Within PET-OMat-S (machine-learned potential), Be2Zn3CdSe2Te4 in C2 (-2% uniaxial strain along [100]) is found to have an atomic volume of 26.0 Å³ per atom.
Experimentally, ScAuGe (P63mc) has a volume of 18.34 Å³/atom (diffraction). Within MACE-MPA-0 (machine-learned potential), ScAuGe in P63mc is found to have an atomic volume of 18.9 Å³ per atom.
NiPt3Co4 in C222 was studied in r²SCAN+rVV10, where its atomic volume equals 12.6 Å³ per atom.
Within r²SCAN, Nb3Co2Cu in P-3m1 (+2% uniaxial strain along [11-20]) is found to have an atomic volume of 14.3 Å³ per atom.
Within r²SCAN, LuTiNO2 in I212121 is found to have an atomic volume of 11.2 Å³ per atom.
As measured, CaGe2Zn2 (I4/mmm) has a volume of 19.23 Å³/atom (diffraction). CaGe2Zn2 in I4/mmm was studied in PET-MAD-S 1.6 (machine-learned potential), where its atomic volume equals 19.3 Å³ per atom.
ZnGa2O4 spinel (-1.5% uniaxial strain along [110]) was studied in r²SCAN, where its atomic volume equals 10.3 Å³ per atom.
Measurements on unstrained InSb (F-43m) find a volume of 33.85 Å³/atom (diffraction). zinc-blende InSb in F-43m (+4.5% biaxial strain in the (111) plane) was studied in GGA-PBEsol, where its atomic volume equals 36.7 Å³ per atom.
Within AM05, BaSrZn in F-43m is found to have an atomic volume of 41.3 Å³ per atom.
Ga4PAs2Sb in I-4 was studied in r²SCAN+rVV10, where its atomic volume equals 23.2 Å³ per atom.
Within GGA-PBEsol, ZrV5W2 in I4/mmm is found to have an atomic volume of 14.5 Å³ per atom.
In experiments on SiC (P3m1) at ambient pressure, the volume is 10.34 Å³/atom (diffraction). 10H-SiC in P3m1 (at 12 GPa) was studied in Tersoff (force field), where its atomic volume equals 9.9 Å³ per atom.
Within r²SCAN, Ba3Y4O9 in R-3 is found to have an atomic volume of 17.1 Å³ per atom.
Ti3Mo in Cmmm was studied in r²SCAN+D3(BJ)-ATM, where its atomic volume equals 16.3 Å³ per atom.
Within WC, Ca2La4Sn2PN in I4/mmm is found to have an atomic volume of 28.4 Å³ per atom.
Within PET-OMat-S (machine-learned potential), VCrNi10 in C2/m is found to have an atomic volume of 10.9 Å³ per atom.